[r²SCAN linear response] YFe2Co3 (P6/mmm, hexagonal), transition: Curie: Curie-Weiss temperature from linear response = 2484 K, linear-response magnon bandwidth W = 1034 meV, spin wave stiffness coefficient calculated by the linear-response method = 847 meV Å²
[r²SCAN+rVV10] SrBe(OH)4 (Cc): ρ_calc = 3.18 g/cm3, energy relative to competing phases = 35 meV per atom, cohesive energy (E_coh) = 4.57 eV per atom
[HSE06] BaAg(CN)3 (P4/nmm, tetragonal): theoretical Eg = 2.33 eV
[PBE] orthorhombic CrVO4 (Cmcm): ρ_calc = 3.93 g/cm3, cohesive energy (E_coh) = 5.87 eV per atom
[PBE] Tb4Nb2O11 (P2, monoclinic): heat of formation = -3.17 eV per atom
[r2SCAN] Li3RhO3 (Cm, monoclinic): magnetic moment per atom = 0.00 μ_B/atom
[r2SCAN] tetragonal YOCl: magnetic moment per atom = 0.00 μ_B/atom
[r²SCAN+rVV10] NaAuTe (P6_3/mmc, hexagonal), no spin: cell volume per atom = 25.7 A^3/atom; vs measured: NaAuTe (P63/mmc): volume 25.54 Å³/atom (diffraction)
[r²SCAN+U] LiNi2VO4 (P-1, triclinic): highest magnetic moment on any atom = 1.67 μ_B, magnetization = 0.00 T, energy by which FM order is favored over the best competing order = -13 meV per magnetic atom
[a learned potential (on structures that it relaxed and DFT didn't)] LiBa3CoVO8 (P3m1, trigonal), ion: Li, by: vacancy, directions: 1: ML-potential V_Li hopping barrier E_mig for the easiest percolating pathway = 2.91 eV
[HSE06] Sr3Er2O6 (R-3c, rhombohedral) (remark: 4f levels left out): theoretical minimum direct band gap = 5.17 eV
[time-dependent LDA] Mn2OF2 (Cc, monoclinic): main EELS peak energy (TDDFT) = 23.2 eV
[PBE] pyrite-type PtP2: ρ_calc = 8.97 g/cm3, energy relative to competing phases = -308 meV per atom, cohesive energy (E_coh) = 4.89 eV per atom; vs measured: density 9.25 g/cm³ (pyrite)
[r²SCAN+rVV10] BiHgSe2Br (C2/m): theoretical Eg = 0.65 eV
[r2SCAN] LiNiPd2 (P4mm, tetragonal): ρ_calc = 8.78 g/cm3, energy relative to competing phases = 83 meV per atom, cohesive energy (E_coh) = 3.78 eV per atom, electronic DOS g(EF) = 0.46 per eV per atom
[r²SCAN+rVV10] LaSbN2 (P212121): cell volume per atom = 17.6 A^3/atom